crystal; symmetry; system; theory; remark; result; measured
LaMgIrSi₂; P4/nmm; -; DFT (PBE); -; "density 6.83 g/cc; formation energy with respect to competing phases -24 meV atom⁻¹; cohesive energy (E_coh) 5.22 eV/atom; density of states at the Fermi energy 0.41 per eV per atom"; -
TlNbS₃; Cmc2₁; -; DFT (r2SCAN); -; "density 5.16 g/cc; cohesive energy (E_coh) 4.33 eV/atom"; -
cesium chromium trichloride (CsCrCl₃); C2/c; -; DFT (PBE); -; "density 3.21 g/cc; formation energy with respect to competing phases 56 meV atom⁻¹; cohesive energy (E_coh) 3.28 eV/atom"; -
NaTi₂VO₆; C2/m; -; r2SCAN+U; -; formation energy from the elements -2.92 eV/atom; -
Pa₈Ni₆Sn; R3̄; -; DFT (r2SCAN); -; "density 13.13 g/cc; formation energy with respect to competing phases 45 meV atom⁻¹; cohesive energy (E_coh) 5.76 eV/atom; density of states at the Fermi energy 1.24 per eV per atom"; -
KNaCu₂O₄; P2/m; -; r2SCAN+rVV10; -; atomic volume 12.4 Å³/atom; -
Ti2SnSb; P-6m2; -; DFT (r2SCAN); -; calculated bandgap 0.00 eV; -
Fr2Ac3SbPo4; R-3m; -; r2SCAN+rVV10, harmonic; -; "r2SCAN wavenumber of the lowest Γ-point optical phonon (negative when imaginary) 19 cm⁻¹; highest zone-centre mode frequency from r²SCAN, neglecting LO–TO splitting 131 cm⁻¹; softest cell-doubling zone-boundary phonon in r2SCAN (imaginary frequencies given as negative) 11 cm⁻¹; largest-magnitude imaginary frequency in the r2SCAN phonon spectrum (shown as negative, 0 if none) 0 cm⁻¹; highest r2SCAN phonon frequency 136 cm⁻¹; average phonon frequency ⟨ω⟩ calculated with r2SCAN 66 cm⁻¹"; -
Ba₂Mn₃As₄; Imm2; -; DFT (r2SCAN); -; "largest local moment 3.95 Bohr magnetons; J_s 0.00 T; ferromagnetic stabilization energy relative to the lowest competing magnetic order -445 meV per magnetic atom"; -
Ti₂AsTe₂; P3̄m1; -; r2SCAN+rVV10; -; "density 6.07 g/cc; formation energy with respect to competing phases -2 meV atom⁻¹; cohesive energy (E_coh) 4.51 eV/atom; density of states at the Fermi energy 0.44 per eV per atom"; -
Si₂BON₃; R32; -; DFT (r2SCAN); -; formation energy from the elements -1.66 eV/atom; -
Rb2AuSn; C2/c; no spin; DFT (r2SCAN); -; formation energy from the elements -0.27 eV/atom; -
LiAl(CO₃)₂; R3̄; -; DFT (r2SCAN); -; compression modulus 88 GPa; -
CsCu₂IBr₂; Pm; -; r2SCAN+rVV10; -; "density 5.07 g/cc; cohesive energy (E_coh) 3.13 eV/atom"; -
Hf₂Ni₇Si₅; I4/mmm; -; DFT (r2SCAN); -; net spin moment 0.00 Bohr magnetons per atom; -
Sr₄Mn₃O₉; I4mm; -; r2SCAN+U; -; atomic volume 12.7 Å³/atom; -
chromium(III) arsenate (CrAsO₄); I4₁md; -; PBE+U; -; atomic volume 10.0 Å³/atom; -
C14 Mo₂Co₃Si; -; -; DFT (r2SCAN); the magnetic order is undecided; net spin moment 0.11 Bohr magnetons per atom; -
ThGeS₃; Pnma; -; r2SCAN+rVV10; -; net spin moment 0.00 Bohr magnetons per atom; -
LaCo2Ni2B4; P-4; -; DFT (r2SCAN); -; atomic volume 10.8 Å³/atom; -
MgBeMnO₄; Pnma; -; r2SCAN+U; -; formation energy from the elements -2.58 eV/atom; -
CsCr3O8; P-3m1; -; r2SCAN+U; -; atomic volume 17.1 Å³/atom; CsCr3O8 (Pnma): volume 15.12 Å³/atom (diffraction)
GdB4; P4/mbm; -; DFT (PBE); -; compression modulus 174 GPa; bulk modulus 177.2 GPa (powder, 295 K, diamond-cell XRD to 10 GPa)
cobalt hydroxyphosphate (Co₂(PO₄)(OH)); Cc; -; DFT (r2SCAN); -; net spin moment 0.00 Bohr magnetons per atom; -